First-principles data

eta-Ti3N2 (R-3m), at 10 GPa by HSE12 → volume 10.5 Å^3/atom
Eu2Pd4AsP3 (Amm2) by r²SCAN → volume 17.7 Å^3/atom
La-Ag compound La2Ag (#139) by HSE (remark: doubtful) → N(E) within ~0.2 eV of E_F 1.143 states/eV per atom
Mg6SO3Se2 (#1), biaxially strained by +1% in the (100) plane by r²SCAN → strain energy 1.593 meV/atom, direction-averaged in-plane stress σ_ip (positive for tension) 1.460 GPa
InGa3Sb2As2 (#38) by GGA-PBEsol → polycrystalline shear modulus in the Voigt-Reuss-Hill approximation 30.56 GPa, Young's modulus (Voigt–Reuss–Hill average) 77.42 GPa, ν_H 0.267, Vickers hardness predicted by an empirical model 4.615 GPa, v_L (polycrystal) 4.170 km s⁻¹, transverse wave speed c_T in a polycrystalline solid 2.353 km s⁻¹
Lu2Sc4Bi3Te3 (lutetium scandium bismuth telluride) (#12) by GGA-PBEsol → volume 26.1 Å^3/atom
Y2In2Se5S (#8), under uniaxial strain of -3% in the [001] direction by DD-RSH-CAM → computed band-gap energy 1.48 eV
CaZnC2N4 (#166), periodic 1/1 multilayer by OFR2 → hole conductivity effective mass (directional harmonic mean) 0.983 mₑ
SnGe4SSe4 (#160) by GGA-PBEsol → lattice constant a 3.941 Å, c-axis length 49.63 Å, crystal density 5.650 g cm⁻³, average nearest-neighbor distance ⟨d_NN⟩ 2.688 Å
HgCd5S2Te4 (P3m1) by PBEsol+D3(BJ) (remark: doubtful: it includes the strain energy of another functional's geometry) → formation energy from the elements -0.29 eV per atom
InAl2N3 (indium aluminum nitride) (#119), under uniaxial strain of -1.5% in the [110] direction by HLE17 → computed minimum direct energy gap 2.135 eV
RbIrS2 (rubidium iridium sulfide) (#166) by PET-OMAD-S (machine-learned potential) → elastic tensor component C44 38.37 GPa, ν_H 0.275, v_L (polycrystal) 4.429 km s⁻¹, transverse wave speed c_T in a polycrystalline solid 2.469 km s⁻¹, Debye temperature (elastic) 299.0 K
zinc-blende MgTe, lattice fixed to that of MnTe by TM → computed minimum direct energy gap 3.096 eV; vs lab value: unstrained MgTe (F-43m): band gap = 3.6 eV
Ni-Pt-Al compound NiPtAl2 (#123) by MACE-MPA-0 (machine-learned potential) (remark: without LO-TO splitting) → highest Γ-point phonon frequency 326 1/cm
MgSe (magnesium selenide) (#160), under uniaxial strain of -1.6% in the [1-100] direction by GGA-PBEsol → computed minimum direct energy gap 2.534 eV; vs lab value: unstrained MgSe (zinc blende, F-43m): band gap = 4.05 eV (300 K)
Co-Ni-Al compound CoNi2Al (#166) by PET-OMat-S (machine-learned potential) → formation energy from the elements -0.13 eV per atom
Sr-Zn-Sn compound SrZnSn3 (#107) by GGA-PBEsol → bulk elastic modulus 48 GPa
LiBaSH (#129) by HSE06+BSE → index of refraction at 589 nm (excitons included) 2.423
NaAuO2 (Cmcm) by PBEsol+D3(BJ) → formation energy from the elements -0.74 eV per atom
Ga5P4Sb (#44) by r²SCAN (remark: doubtful) → electron effective mass 0.30 mₑ
Y-Pd-Ga compound YPd3Ga4 (#123) by HSE → volume 18.2 Å^3/atom
Zr3GeO8 (#121), biaxially strained by -1% in the (110) plane by r²SCAN (remark: without LO-TO splitting) → highest Γ-point phonon frequency 772 1/cm
ZrVN (zirconium vanadium nitride) (#156) by GGA-PBEsol → elastic tensor component C13 116.8 GPa, elastic tensor component C33 374.4 GPa, elastic tensor component C44 60.31 GPa, Drude plasma energy ħω_p averaged over directions 2.430 eV, ħω_p,c 2.679 eV, direction-averaged ρλ 24.67 10⁻¹⁶ Ω m²
Bi2O2Se (#139), pressure: 7.5 GPa by HSE → volume 17.1 Å^3/atom; vs lab value: Bi2O2Se (I4/mmm) at ambient pressure: volume = 18.49 Å³/atom (diffraction)
Ag2HgCl2Br2 (#5), sheared by +2.25% between the [001] and [010] axes by r²SCAN → average nearest-neighbor distance ⟨d_NN⟩ 2.577 Å, shortest center-to-vertex distance in the Br coordination polyhedron 2.609 Å, maximum first-shell Br–neighbour separation r_max 2.749 Å
cubic In2Ge2O7 by r2SCAN+D3(BJ) → formation energy from the elements -1.89 eV per atom
MgCdZnSe3 (magnesium cadmium zinc selenide) (#44) by GGA-PBEsol → volume 25.5 Å^3/atom
BeCu2SiS4 (I-42m) by r²SCAN → lattice constant a 5.006 Å, c-axis length 10.60 Å, crystal density 3.658 g cm⁻³, average nearest-neighbor distance ⟨d_NN⟩ 2.181 Å, shortest center-to-vertex distance in the Si coordination polyhedron 2.158 Å, maximum first-shell Si–neighbour separation r_max 2.158 Å
Ga4GeSb2Te (#121) by MACE-MPA-0 (machine-learned potential) → polycrystalline shear modulus in the Voigt-Reuss-Hill approximation 23.49 GPa, Young's modulus (Voigt–Reuss–Hill average) 60.56 GPa, elastic tensor component C11 67.39 GPa, elastic tensor component C12 38.98 GPa, elastic tensor component C13 37.83 GPa, elastic tensor component C33 66.49 GPa
BaSnSSe (#25) by LMBJ → electron effective mass 0.42 mₑ
CuSeO3 (#2), pressure: 2 GPa by r2SCAN+D3(BJ) (remark: not the ground state) → largest atomic spin magnetic moment 0.672 μ_B; vs lab value: CuSeO3 (monoclinic, P21/c) at ambient pressure: ordered moment = 0.46 μB (for Cu, 1.5 K, neutron diffraction)
Ac2SeSBr2 (#115), biaxially strained by +1% in the (001) plane by r²SCAN → static k value 13.5